First-principles data

We ran PBEsol on CaYSe2 (P4/mmm) and found that its formation energy from the elements is -1.94 eV/atom. When Sc2Ru3Co (R-3m) is calculated with optB88-vdW (remark: doubtful: it includes the strain energy of another functional's geometry), the formation energy from the elements is -0.41 eV/atom. When S2SnTe2Zr (Cm, no. 8) is calculated with LDA (remark: doubtful: it includes the strain energy of another functional's geometry), the formation energy from the elements is -0.74 eV/atom. We ran rVV10 on NbMoB4 (P6/mmm) (2 + 2 superlattice) (remark: doubtful: it includes the strain energy of another functional's geometry) and found that its formation energy from the elements is -0.43 eV/atom. When Al4NiPt (Pmmn, no. 59) (2/2 superlattice) is calculated with SCAN (remark: doubtful: it includes the strain energy of another functional's geometry), the formation energy from the elements is -0.84 eV/atom. When CoNiSi2 (P21) is calculated with r²SCAN, the formation energy from the elements is -0.46 eV/atom. In the lab, NiTi2 (cubic, Fd-3m) shows a formation enthalpy of -80.8 kJ/mol (298 K). We ran LDA on NiTi2 (I4/mmm, no. 139) (remark: doubtful: it includes the strain energy of another functional's geometry) and found that its formation energy from the elements is -0.31 eV/atom. Experiment gives Cu2SnS3 (Cc) a formation enthalpy of -263.8 kJ/mol (powder, measured enthalpy of 2CuS + SnS reaction). We ran PET-OMat-S+D3(BJ) (machine-learned potential) on monoclinic dicopper tin trisulfide and found that its formation energy from the elements is -0.40 eV/atom. When Ga2NiRuSc2 (Pmma, no. 51) (1/1 superlattice) is calculated with HSE06, the formation energy from the elements is -0.66 eV/atom. We ran r²SCAN on In2Ru4TaW (R-3m, no. 166) (2/2 superlattice) and found that its formation energy from the elements is -0.16 eV/atom. We ran PET-OMat-S (machine-learned potential) on MoRu2Si2Ta (Pmm2, no. 25) (1/1 superlattice) and found that its formation energy from the elements is -0.42 eV/atom. When AsCsPb (R3m, no. 160) is calculated with HSE06, the formation energy from the elements is -0.39 eV/atom. We ran HSE06 on MgSb2Sn (I-42d, no. 122) and found that its formation energy from the elements is -0.21 eV/atom. We ran MACE-MPA-0 (machine-learned potential) on Co2Ta2TiZr (Cmmm, no. 65) (1/1 superlattice) and found that its formation energy from the elements is -0.25 eV/atom. When Ga2In2N2PSb (P-4, no. 81) (2/2 superlattice) is calculated with MACE-MPA-0 (machine-learned potential), the formation energy from the elements is -0.02 eV/atom. When SSeSnZn (P3m1, no. 156) is calculated with rev-vdW-DF2, the formation energy from the elements is -0.51 eV/atom. When CeZrS4 (P4/nmm) (2 + 2 superlattice) is calculated with MS-PBEl, the formation energy from the elements is -1.50 eV/atom. When AgAsS (Pnma, no. 62) is calculated with HSE06 (remark: doubtful: it includes the strain energy of another functional's geometry), the formation energy from the elements is -0.14 eV/atom. When Ir5Ta (Cmmm, no. 65) is calculated with SevenNet-0 (machine-learned potential), the formation energy from the elements is -0.43 eV/atom. We ran rev-vdW-DF2 on Zr4TaWAu2 (P4/mmm) (1 + 1 superlattice) and found that its formation energy from the elements is -0.27 eV/atom. When BrHf2I5 (Amm2, no. 38) is calculated with r2SCAN+D3(BJ) (remark: doubtful: it includes the strain energy of another functional's geometry), the formation energy from the elements is -1.36 eV/atom. When CZn2 (Fm-3m, no. 225) is calculated with SevenNet-l3i5 (machine-learned potential), the formation energy from the elements is 0.60 eV/atom. We ran PBEsol on MgHgCd2Se4 (P2221) (2 + 2 superlattice) and found that its formation energy from the elements is -0.62 eV/atom. When As2GaH2InRb2 (P3m1, no. 156) (2/2 superlattice) is calculated with r²SCAN, the formation energy from the elements is -0.46 eV/atom. Experiment gives Nb6.5Ni6.5 (alloy, R-3m) a formation enthalpy of -293.8 kJ/mol (calorimetry). When NbNi (P4/mmm) is calculated with WC, the formation energy from the elements is -0.18 eV/atom. We ran HSE06 on SrY2Se2S2 (P2/m) (3 + 3 superlattice) and found that its formation energy from the elements is -2.26 eV/atom. We ran optB86b-vdW on Os8AlGa (P4/m) (1 + 1 superlattice) (remark: doubtful: it includes the strain energy of another functional's geometry) and found that its formation energy from the elements is 0.15 eV/atom. When a nanosheet of InSb2Se is calculated with LDA, the formation energy from the elements is -0.09 eV/atom. We ran PET-MAD-S 1.6 (machine-learned potential) on BiCaPt2Sb (P2_1/m, no. 11) and found that its formation energy from the elements is -0.71 eV/atom. We ran RPA@r2SCAN on LiNbO3-type zinc metagermanate and found that its formation energy from the elements is -1.77 eV/atom. Measurements on Pd2Si (P-62m) find a formation enthalpy of -240 kJ/mol (298 K). We ran PET-OMat-S (machine-learned potential) on palladium silicide (Fm-3m, no. 225) and found that its formation energy from the elements is -0.64 eV/atom. We ran r2SCAN+SOC on RuTa5 (Cmmm, no. 65) (remark: doubtful: it includes the strain energy of another functional's geometry) and found that its formation energy from the elements is -0.20 eV/atom.